Simulation summary

Calculations on the (0001) surface of BiSbTe4 (space group P3m1) with r2SCAN yield a surface formation energy of 0.04 J m-2.

Experiment gives RbNbO3 (P-1) a volume of 17.24 Å³/atom (diffraction). Calculations on RbNbO3 (space group Fd-3m) with r2SCAN yield a volume of 15.3 Å³/atom.

Calculations on AcTaO$_4$ (space group P2$_1$/c) with r2SCAN yield an E$_{form}$ of -3.50 eV per atom.

Calculations on ordered Mg$_{0.25}$Zn$_{0.75}$Sb$_2$O$_4$ (space group C222) with r²SCAN+rVV10 yield a shear modulus G of 18 GPa and a Young's modulus (Y) of 49 GPa.

Calculations on Mg6ZnBe5Si6O24 (space group P1) with r²SCAN, at 300 K with vibrations yield a vibrationally corrected r²SCAN volume at 300 K of 10.86 Å³/atom.

Calculations on AlBO3 (space group P6322) with r2SCAN yield a shear modulus G of 143 GPa and a Young's modulus (Y) of 351 GPa.

Calculations on Zn$_3$Ru$_8$Te$_{19}$ (space group Cmc2$_1$) with r²SCAN+rVV10 yield a magnetization M of 0.00 Bohr magnetons per atom.

With Boltzmann equation in PET-MAD, on a structure that the potential relaxed and DFT didn't, we obtain for Cs2Hg2ZnTe4 (space group Ibam) (temperature: 300) an average phonon broadening relative to mode frequency at 300 K from the BTE with a machine-learning force field of 19.60 %.

Calculations on ThB$_{12}$ (space group Fm$\bar{3}$m) with isotropic Eliashberg theory in r²SCAN yield a superconducting transition temperature from isotropic Eliashberg theory of 0.0 K.

Calculations on YReB$_2$ (space group Pnma) with r2SCAN yield a bulk modulus K of 213 GPa.

Calculations on Na$_5$LiB$_6$O$_{12}$ (space group C2) with r2SCAN yield a volume of 10.5 Å³/atom.

Calculations on NaCaSnBrCl$_4$ (space group Cm) with r²SCAN+rVV10 yield a crystal density of 2.83 g/cm³, an energy relative to competing phases of 91 meV atom⁻¹ and a cohesion energy of 3.58 eV per atom.